{"formula": "PtCr2WC", "sg": "P4/mmm", "case": "on the lattice of WCr2PtN", "xc": "r²SCAN", "transverse acoustic velocity vT in polycrystalline form [km/s]": 3.339, "Debye temperature ΘD from the average sound velocity [K]": 474.4}
{"formula": "CrZr4C2N3", "sg": "I4mm", "xc": "r²SCAN", "remark": "not the ground state; doubtful", "cell volume per atom [Å³/atom]": 11.9}
{"formula": "Cr2CdS4 thiospinel", "xc": "HSE03", "net magnetization [μB/atom]": 0.86, "experiment": "saturation moment per atom = 0.8571 μB"}
{"formula": "NiFe3", "sg": "Cmmm", "xc": "LDA", "net magnetization [μB/atom]": 1.88}
{"formula": "SnHgAg2Se4", "sg": "Pmn21", "case": "+3% uniaxial strain along [010], other dimensions held", "xc": "SOGGA", "strain energy Es [meV per atom]": 4.965, "uniaxial stress (+ tensile, − compressive) [GPa]": 1.994}
{"formula": "BiPd9Fe2", "sg": "I4/mmm", "case": "at 2.5 GPa", "xc": "r²SCAN", "remark": "not the ground state", "net magnetization [μB/atom]": 0.76}
{"formula": "CdLi2SiS4", "sg": "I-42m", "xc": "PET-MAD-S 1.6 (machine-learned potential)", "G_Hill [GPa]": 20.09, "aggregate Young's modulus Y (VRH) [GPa]": 52.53, "C11 [GPa]": 69.65, "C12 [GPa]": 45.47, "C13 [GPa]": 33.89, "C33 [GPa]": 52.80}
{"formula": "NaGdS2", "sg": "R-3m", "xc": "r²SCAN", "maximum local spin moment [μB]": 6.767}
{"formula": "CoIn4", "sg": "Im-3m", "xc": "HSE06", "calculated band-gap energy [eV]": 0.00}
{"formula": "In9Cu3SrBa2", "sg": "Fmm2", "case": "on the lattice of Ba2SrAu3In9", "xc": "r²SCAN", "density of states within about 0.4 eV of the Fermi energy [states/eV per atom]": 0.430}
{"formula": "Al3RuTa2", "sg": "P63/mmc", "xc": "rSCAN", "remark": "doubtful: it includes the strain energy of another functional's geometry", "E_f [eV/atom]": -0.49}
{"formula": "FeCs2BrF6", "sg": "I4/mmm", "xc": "PBEsol", "net magnetization [μB/atom]": 0.50}
{"formula": "In3P2Sb", "sg": "I4/mmm", "xc": "HSE06", "K0 [GPa]": 72}
{"formula": "ScP", "sg": "P63/mmc", "case": "started as NiAs type", "xc": "PBEsol", "density of states within about 0.2 eV of the Fermi energy [states/eV per atom]": 0.176, "mean magnitude of the group velocity on the Fermi surface [10⁵ m/s]": 5.045}
{"formula": "Ti5Co6Nb", "sg": "Cmmm", "case": "at 4 GPa", "xc": "r²SCAN", "remark": "doubtful: the average over energy may be far from the value at the Fermi level itself, and can even change the other way", "density of states within about 0.4 eV of the Fermi energy [states/eV per atom]": 0.657}
{"formula": "SeO2", "sg": "P21", "xc": "HSE06+D3(BJ)", "remark": "doubtful: it includes the strain energy of another functional's geometry", "E_f [eV/atom]": -0.65, "experiment": "SeO2 (P42/mbc): formation enthalpy = -230 kJ/mol (298 K)"}